First-principles data

Compound  Symmetry  System  Functional  Remark  Result  lab value
2H-molybdenum(IV) selenide  P6_3/mmc  -  r²SCAN-L  -  formation energy from the elements -0.73 eV per atom  formation enthalpy = -234.4 kJ/mol, or -0.8098 eV/atom (298 K, fluorine combustion calorimetry)
ferroelectric sodium nitrite  -  -  revPBE+D3  -  calculated smallest direct gap 2.66 eV  optical gap = 3.14 eV (single crystal, 298 K, approximate, optical absorption edge)
NbFeSb  F-43m  -  r²SCAN+rVV10  -  calculated Eg 0.75 eV  band gap = 0.41 eV (room-temperature FTIR reflectance)
orthorhombic perovskite lanthanum gallium oxide  -  -  PBE  -  cell length a 5.586 Å; b 7.879 Å; c-axis length 5.560 Å  a = 5.492 Å (295 K, diffraction, on the paper's own axes)
zincblende magnesium monosulfide  -  based on the r2SCAN crystal structure  G0W0@PBE  -  calculated Eg 5.20 eV  -
γ-CuTi-type AgTi  -  -  r2SCAN  -  cell length a 2.897 Å; c-axis length 8.168 Å  a = 2.903 Å
diiron phosphide  P-62m  -  PBEsol  -  bulk modulus B0 237 GPa  bulk modulus = 165 GPa (powder)
Co3LuB2  P6/mmm  -  optB86b-vdW  -  cell length a 4.909 Å; c-axis length 3.012 Å  a = 4.959, c = 3.035 Å (diffraction)
NbS2Cl2  C2/m  -  PBEsol  -  average volume per atom 22.9 Å^3/atom  volume = 21.90 Å³/atom (diffraction)
tetragonal BiOCl  P4/nmm  -  HSE06, corrected for spin-orbit coupling  -  formation energy from the elements -1.07 eV per atom  formation enthalpy = -87.3 kcal/mol (298 K)
stannite Cu2ZnGeSe4  I-42m  -  r²SCAN0  -  formation energy from the elements -0.56 eV per atom  -
HoPt2  Fd-3m  -  HSE06, corrected for spin-orbit coupling  -  formation energy from the elements -1.19 eV per atom  -
PdGd  Cmcm  -  PET-OMat (a learned potential that was trained on PBE), at its own relaxed structure and not DFT's  -  formation energy from the elements -0.88 eV per atom  formation enthalpy = -165.2 kJ/mol, or -0.8561 eV/atom (powder, direct synthesis calorimetry)
zinc aluminate spinel  -  based on the r2SCAN crystal structure  HSE06 with spin-orbit coupling  -  calculated smallest direct gap 5.99 eV  -
Mn2SiO4  Pnma  -  MS2  -  formation energy from the elements -2.12 eV per atom  formation enthalpy = -413.5 kcal/mol, or -2.562 eV/atom (tephroite, 298 K)
spinel zinc gallium oxide  Fd-3m  -  revPBE+D3  -  bulk modulus B0 174 GPa  bulk modulus = 233 GPa (spinel)
CdSiO3  P21/c  -  B3LYP  -  average volume per atom 13.2 Å^3/atom  volume = 12.62 Å³/atom (293 K, diffraction)
rocksalt calcium monoselenide  -  -  LDA  -  highest zone-centre mode frequency (LO/TO splitting included) 268 1/cm; zone-center LO phonon frequency 268 1/cm  zone-centre LO phonon = 220 cm⁻¹
CoBr2  P-3m1  on the r2SCAN+U+rVV10 structure  HSE06  on the structure from r²SCAN+U+rVV10, of the electrons alone, at long wavelengths  RI 2.01; Δn 0.208  -
MnCoNiLi3O6  C2  -  rev-vdW-DF2  -  Ni spin magnetic moment ms 1.42 Bohr magnetons; Mn spin magnetic moment ms 2.41 Bohr magnetons  -
dicalcium cuprate  Immm  -  optB88-vdW  in its own antiferromagnetic order  magnetic moment per atom 0.00 μB/atom  -
iron(II) pyroborate  P-1  -  vdW-DF-cx  -  Fe spin magnetic moment ms 3.35 Bohr magnetons  -
B3 beryllium selenide  -  -  BLYP  -  calculated Eg 3.00 eV  band gap = 4.2 eV
Pd3Gd  Pm-3m  -  B3LYP  -  average volume per atom 18.4 Å^3/atom  volume = 16.98 Å³/atom (diffraction)
Yb  Fm-3m  -  rVV10  -  average volume per atom 33.3 Å^3/atom  Yb (P63/mmc): volume = 41.63 Å³/atom (diffraction)
FeBiBa2S5  Pnma  -  AM05  in its own antiferromagnetic order  magnetic moment per atom 0.00 μB/atom  -
rhenium tetraboride  P6_3/mmc  -  optB88-vdW  -  aggregate shear modulus 211 GPa; Young's modulus of a randomly oriented polycrystal 513 GPa; ν_iso 0.218; elastic stiffness coefficient c11 555 GPa; elastic stiffness coefficient c12 119 GPa; elastic stiffness coefficient c13 122 GPa  -
Au3Ho  Pmmn  -  r²SCANh  -  formation energy from the elements -0.78 eV per atom  -
half-Heusler BiPdEr  -  -  BEEF-vdW  -  aggregate shear modulus 34.5 GPa; Young's modulus of a randomly oriented polycrystal 89.7 GPa; ν_iso 0.302; elastic stiffness coefficient c11 116 GPa; elastic stiffness coefficient c12 55.3 GPa; elastic stiffness coefficient c13 55.3 GPa  Young's modulus = 110 GPa (half-Heusler, polycrystal, spark plasma sintered, PEM)
beta-MgMoO4  C2/m  -  r²SCAN+rVV10  -  cell length a 10.253 Å; b 9.233 Å; c-axis length 7.027 Å; lattice angle β 107.36 °  -
full-Heusler VRu2Si  -  -  revTPSS  -  average volume per atom 12.7 Å^3/atom  -
rocksalt europium sulphide  Fm-3m  -  LDA  -  magnetic moment per atom 3.44 μB/atom  saturation moment per atom = 3.44 μB (NaCl type, 0 K)